First-principles data

When CoIn2 (Fddd) at ambient pressure is measured, the volume is 18.46 Å³/atom (diffraction). We ran r2SCAN on CoIn2 (P6_222) (at 7.5 GPa) and found that its volume is 17 Å³/atom.

We ran PET-OMat-S (machine-learned potential) on H2V2O5 (C2/m) (+1.2% biaxial strain in the (001) plane) and found that its volume is 10 Å³/atom.

We ran SevenNet-l3i5 (machine-learned potential) on Pt5NiGe3 (Amm2) (at 3 GPa) and found that its volume is 15 Å³/atom.

We ran PBEsol on Co4NiCu (P-6) and found that its volume is 11 Å³/atom.

When La2VNiO6 (R-3) (biaxial ε∥ = -0.5%, (0001) plane) is calculated with PET-OMat-S (machine-learned potential) (remark: not the ground state), the volume is 12 Å³/atom.

We ran rev-vdW-DF2 on VOBr3 (Aem2) and found that its volume is 31 Å³/atom.

When K2TiN2 (P-3m1) is calculated with HSE06, the volume is 18 Å³/atom.

We ran r²SCAN+D3(BJ) on InSiTe3 (P-31m) and found that its volume is 31 Å³/atom.

When Au2Ag3 (P2/m) is calculated with MS-PBEl, the volume is 17 Å³/atom.

We ran MS1 on ZnCuAl4O8 (F-43m) (at 8 GPa) and found that its volume is 9 Å³/atom.

We ran LDA on NbV7C8 (P3m1) and found that its volume is 10 Å³/atom.

We ran GFN1-xTB (tight binding) on In2Al2P3Sb (R3m) and found that its volume is 24 Å³/atom.